PBEsol gives Ti2CGe MAX phase (ε_[0001] = +2%, uniaxial) an elastic strain energy of 3.443 meV/atom and a σ_uniaxial (tensile > 0) of 4.894 GPa. PBEsol gives TiMoP (Pmn21) (+2.4% biaxial strain in the (001) plane, other dimensions held) a near-Fermi-level density of states (DOS, window half-width ≈ 0.4 eV) of 0.606 states/eV per atom and an average of the two in-plane principal stresses (tension taken as positive) of 10.62 GPa. LDA predicts that RuNiSi (F-43m) (remark: without LO-TO splitting) has a top zone-centre optical mode of 296 cm^-1. r²SCAN+rVV10 gives Mo3WTe8 (Imm2) (+2% biaxial (010) strain at constant perpendicular cell length) a theoretical bandgap energy of 0.68 eV. PBE gives Al6NP5 (C222) a hole effective mass (harmonic mean over directions) of 0.691 m0. PET-OMat-S (machine-learned potential) gives HgSiNP (P3m1) (ε_[11-20] = -1.5%, uniaxial) a V/N of 17.6 Å^3/atom. PBEsol gives niobium phosphide (NbP) (P-6m2) (+1.5% biaxial (0001) strain at constant perpendicular cell length) a nearest-neighbor distance averaged over all atoms of 2.545 Å, a smallest first-neighbour distance of phosphorus of 2.545 Å and a maximum first-shell P–neighbour separation r_max of 2.545 Å. SevenNet-0 (machine-learned potential) predicts that In2GaAlP2As2 (Pm) (+3.6% isotropic strain within the (010) plane) has a V/N of 25.9 Å^3/atom. r2SCAN gives B5P3As2 (R3m) a V/N of 12.5 Å^3/atom. PW91 predicts that GeSb2Te4 (I-4m2) has an enthalpy of formation of -0.01 eV atom⁻¹. Measurements on GeSb2Te4 (phase not stated) find a formation enthalpy of -92 kJ/mol. PBE predicts that CuIr (P4/mmm) has a theoretical bandgap energy of 0.00 eV. HSE03 predicts that In2S2Se (P-3m1) has a theoretical bandgap energy of 0.00 eV. HSE06 predicts that Pb2HfTiO6 (Pmm2) (+1% biaxial strain in the (001) plane) has a theoretical bandgap energy of 3.63 eV. LDA predicts that SnSiO4 (Cmmm) (-1% uniaxial strain along [100]) has a V/N of 9.7 Å^3/atom. LAK predicts that Li3SbS4 (I-43m) has a V/N of 20.9 Å^3/atom. HSE06@PBE predicts that WSSe (P-3m1) has a theoretical smallest direct gap of 2.252 eV. Experimentally, WSSe (alloy, P63/mmc) has an optical gap of 1.77 eV (1 layer, micro-photoluminescence peak). PBEsol predicts that InBN2 (P3m1) (remark: without LO-TO splitting) has a top zone-centre optical mode of 1136 cm^-1. MACE-MPA-0 (machine-learned potential) predicts that Cd4S2SeTe (P3m1) (remark: without LO-TO splitting) has a top zone-centre optical mode of 257 cm^-1. PBE gives Ga2AlP3 (I-4m2) a static relative permittivity of 12.0. LDA gives PbCdH4 (P4/mmm) (at 4 GPa) a V/N of 11.1 Å^3/atom. PBE gives PdS2 (P-3m1) a near-Fermi-level density of states (DOS, window half-width ≈ 0.2 eV) of 0.311 states/eV per atom. PBE gives WC-type niobium mononitride (P-6m2) (remark: without LO-TO splitting) a top zone-centre optical mode of 521 cm^-1. MACE-MPA-0 (machine-learned potential) gives YInGa2O6 (P-3m1) a V/N of 12.4 Å^3/atom. LDA gives Sr2AsH (P4/mmm) (-2% isotropic strain within the (001) plane) an elastic strain energy of 7.489 meV/atom and an average of the two in-plane principal stresses (tension taken as positive) of -2.517 GPa.